Si2Se in Cmcm by rev-vdW-DF2 → net spin moment 0.00 μB per atom
zinc-blende HgSe in F-43m by DFT (r2SCAN) → elastic shear modulus 13.6 GPa, Young's modulus 37.5 GPa; vs measured: shear modulus 14.8 GPa (isotropic average of measured elastic constants)
HfVGe(110) slab in I4/mmm by DFT (r2SCAN) → surface energy γ 2.09 J m⁻²
CaSb4Te7 in P-3m1 by r2SCAN+rVV10 → K0 32 GPa
AlGeTe3 in P-31m by r2SCAN+rVV10 → E_f -0.29 eV/atom
MgB4 in Pnma by derived from r2SCAN and from diffusion Monte Carlo on cohesion (with LDA's fixed nodes) → cohesive energy per unit volume from diffusion Monte Carlo 0.591 eV/Å³
CuGaSeS in I212121 by DFT (r2SCAN) → first-stage gravimetric selenium release capacity 16.2 %
Sr2IrO5 in Pna21 by r2SCAN+rVV10 → elastic shear modulus 54 GPa, Young's modulus 138 GPa
Ti2NbC3 in Pnma by PBEsol+DMFT at 600 K with a fixed double counting, paramagnetic → gap in the paramagnetic DMFT spectral function 0.0 eV, effective mass enhancement from dynamical mean-field theory 1.07, γ_DMFT per f.u. 3.8 mJ/(mol K²), DMFT local moment μ_loc (instantaneous) 1.639 μB, local magnetic moment at long times in dynamical mean-field theory 0.07 μB
orthorhombic TbCrO3 by DFT (r2SCAN) → E_f -3.23 eV/atom
BaTeS3 in Pnma by diffusion Monte Carlo on cohesion (with LDA's fixed nodes) → DMC cohesive energy 3.66 eV/atom
ilmenite-type CaSnO3 by hybrid DFT (HSE06) → calculated lowest direct bandgap 5.08 eV, bandgap calculated with spin–orbit coupling (SOC) 4.80 eV; vs measured: band gap 4.4 eV (powder, optical absorption)
Hf3TaGa2 in Fmm2, (100) surface by DFT (r2SCAN) → surface energy γ 2.24 J m⁻²
Mn9Fe4Ga11 in Cmmm by DFT (r2SCAN) → E_f -0.12 eV/atom
Ge(SeO3)2 in P21/c by DFT (r2SCAN) → crystal density 4.25 g/cm³, E_compound − E_competing phases -49 meV per atom, atomization energy per atom 3.99 eV/atom; vs measured: density 4.336 g/cm³ (α, monoclinic, single crystal, X-ray density from lattice parameters)
Li3BN2 in P42/mnm by hybrid DFT (HSE06) → calculated energy band gap 4.67 eV